GeSi4C4Sn [R3m]; GFN1-xTB (tight binding); bulk elastic modulus: 150 GPa
Cd2SSe [R-3m], (11-20)-oriented surface, d_slab = 8.0 Å; PW91; EA: 4.8 eV
hexagonal diamond Si [P63/mmc], (10-10)-oriented surface, 9.9 Å slab, dangling bonds saturated with H; GGA-PBEsol; EA: 3.8 eV
NaBi [P4/mmm], (110)-oriented surface, d_slab = 7.2 Å; GGA-PBEsol; mean nearest-neighbour distance: 3.361 Å; vertical distance between the film's topmost and bottommost nuclei: 5.496 Å; closest atom–atom distance: 3.319 Å
LiGe2N3 [Cmc21], (110)-oriented surface, d_slab = 9.6 Å; HSE06+D3(BJ); calculated bandgap energy: 3.8 eV [lab value: bulk LiGe2N3 (Cmc21): band gap = 4.16 eV]
Mg3Ru2 [P4132], (001)-oriented surface, d_slab = 6.9 Å; GGA-PBE; calculated bandgap energy: 0.0 eV
HfTiSi4 [Amm2], (010)-oriented surface, d_slab = 7.2 Å; r²SCAN; work function Φ: 4.6 eV
BiSbSeTe2 [R3m], 2D slab, 3 monolayers; DFT-LDA (remark: doubtful); EA: 4.6 eV
Pt3S2Se4 [C2/m], (010)-oriented surface, d_slab = 3.7 Å; GGA-PBE; D(E) averaged from about 0.2 eV below to about 0.2 eV above EF: 0.370 states/eV per atom
SnSi4C3Ge2 [Cm], P substituting for Ge (site 2 of 2), 1 in 6; GGA-PBE; D(E) averaged from about 0.4 eV below to about 0.4 eV above EF: 0.184 states/eV per atom
Co5Ni [P2/m]; GGA-PBEsol; volume per atom: 10 Å^3/atom
CsLiH4SO5 [Cm], neutral O vacancy (site 3 of 4), 24-atom cell, from the pure elements; PBE+D3(BJ) (remark: doubtful: it includes the strain energy of another functional's geometry); E_f: 3.6 eV
TaSnS2Se2 [Pm], 2D slab, 1L nanosheet; PBE+D3(BJ); calculated bandgap energy: 0.0 eV
CrSi2-type HfSn2, (0001)-oriented surface, d_slab = 12.8 Å; GGA-PBE; calculated bandgap energy: 0.0 eV
Nb2V2CN3 [Imm2]; GGA-PBE (remark: doubtful); D(E) averaged from about 0.4 eV below to about 0.4 eV above EF: 0.439 states/eV per atom
Pt2AgZn [Pmmm], substitutional magnesium on the silver site, biaxial ε∥ = +1% on (100) ≡ {100}_tet, doping level 1/8; r²SCAN; D(E) averaged from about 0.4 eV below to about 0.4 eV above EF: 0.315 states/eV per atom
Cd3S2Se [Imm2]; SCAN (remark: doubtful: it includes the strain energy of another functional's geometry); ΔHf: -0.7 eV per atom
MgZnO2 [P3m1], (11-20)-oriented surface, d_slab = 6.6 Å; SevenNet-l3i5 (machine-learned potential); specific surface energy: 1.1 J m⁻²
In5P4As [I-4m2]; MACE-MPA-0+D3(BJ) (machine-learned potential); Hill shear modulus: 26.66 GPa; Hill Young's modulus EH: 70.93 GPa; elastic stiffness coefficient c11: 112.9 GPa; elastic stiffness coefficient c12: 37.16 GPa; elastic stiffness coefficient c13: 58.90 GPa; elastic stiffness coefficient c33: 90.76 GPa
In2Ga3As5 [Cm]; r²SCAN; closest atom–atom distance: 2.448 Å
VGe2 [P6222], (0001) surface, 10.9 Å film; r²SCAN; net spin moment: 0.3 Bohr magnetons per atom
Co2Pt3Ni [C2/m]; SevenNet-0 (machine-learned potential) (remark: without LO-TO splitting); maximum zone-center phonon frequency (no LO-TO splitting): 205 cm-1
GeO [P4/nmm], 2D slab, 2 monolayers; GLLB-SC; effective mass of electrons: 0.52 m₀
VOClBr [Imm2]; vdW-DF-C09; calculated bandgap energy: 0.0 eV
PtCu2Al2 [C2/m], (001) surface, 8.9 Å film; r²SCAN; calculated bandgap energy: 0.0 eV
InAlAsSb [P3m1]; GGA-PBE (remark: doubtful); D(E) averaged from about 0.2 eV below to about 0.2 eV above EF: 0.023 states/eV per atom
Zn3TeO6 [R3], neutral zinc vacancy (site 3 of 3), relative to the pure elements, supercell of 40 atoms; GGA-PBEsol; E_f: 5.4 eV
NbWSe4 [Cm]; PBE+D3(BJ); ΔHf: -0.7 eV per atom
WC-type VN, (11-20)-oriented surface, d_slab = 6.8 Å; WC (remark: doubtful: it includes the strain energy of another functional's geometry); specific surface energy: 3.8 J m⁻²
LiC [Immm], at a (001) biaxial strain of -1%; GGA-PBE; calculated width of the largest electronic gap close to EF: 3.228 eV; calculated electronic gap between occupied and empty levels: 3.228 eV
Al6Te3Se2S, 2D slab; GGA-PBEsol; ΔHf: -0.5 eV per atom
corundum-type Ga2O3, (0001)-oriented surface, d_slab = 6.7 Å; GGA-PBE (remark: doubtful: it includes the strain energy of another functional's geometry); specific surface energy: 1.5 J m⁻²